First-principles data

* SrHfSnS5 in P212121: r²SCAN net magnetic moment 0.0 μB/atom
* K5Ti6Te12 in P1: r2SCAN+rVV10 (remark: the magnetic order is undecided) net magnetic moment 0.2 μB/atom
* NbCo2CdP3 in P21/m: r2SCAN+rVV10 net magnetic moment 0.0 μB/atom
* Sr2MoOS3 in P-1: r²SCAN (remark: the magnetic order is undecided) net magnetic moment 0.0 μB/atom
* AcNi2Ge in R-3m: r²SCAN net magnetic moment 0.0 μB/atom
* GaSiO2 in Amm2: r²SCAN net magnetic moment 0.0 μB/atom
* VI3 in P42/m: r2SCAN+U+rVV10 (remark: the magnetic order is undecided) net magnetic moment 0.5 μB/atom; vs measured: VI3 (R-3): saturation moment per atom 0.3 μB (magnetization)
* Y3RuSb4 in P4/nmm: r2SCAN+rVV10 net magnetic moment 0.0 μB/atom
* BaCo2NbN3 in Pm: r²SCAN net magnetic moment 0.0 μB/atom
* SiAs2Te4 in R-3m: optB86b-vdW net magnetic moment 0.0 μB/atom
* PrCd3O5 in P-6m2: r²SCAN (remark: 4f moments left out; the magnetic order is undecided) net magnetic moment 0.1 μB/atom
* YPdGe in Pnma: r²SCAN net magnetic moment 0.0 μB/atom
* RuV2O7 in C2/c: r2SCAN+rVV10 net magnetic moment 0.0 μB/atom
* Hf2N2S in Immm: HSE06 net magnetic moment 0.0 μB/atom
* Zr2B2N in P-6m2: r²SCAN net magnetic moment 0.0 μB/atom
* SrCu2RhN3 in P-1: r²SCAN net magnetic moment 0.0 μB/atom
* R-Nb2O5 in C2/m: r²SCAN net magnetic moment 0.0 μB/atom
* PdRu2O4 in Pm: r²SCAN net magnetic moment 0.0 μB/atom
* Cr5O12 in R-3c: r2SCAN+U net magnetic moment 0.0 μB/atom
* Ni3SnO5 in P-1: r2SCAN+U+rVV10 net magnetic moment 0.0 μB/atom
* Ti2GeO6 in P42/mnm: r2SCAN+rVV10 net magnetic moment 0.0 μB/atom
* Cu3MnTc4O12 in Im-3: r2SCAN+U+rVV10 net magnetic moment 0.0 μB/atom
* Ni3TiTe5 in P-1: r2SCAN+rVV10 (remark: the magnetic order is undecided) net magnetic moment 0.0 μB/atom
* V2MoO4 in P4122: r2SCAN+U net magnetic moment 0.3 μB/atom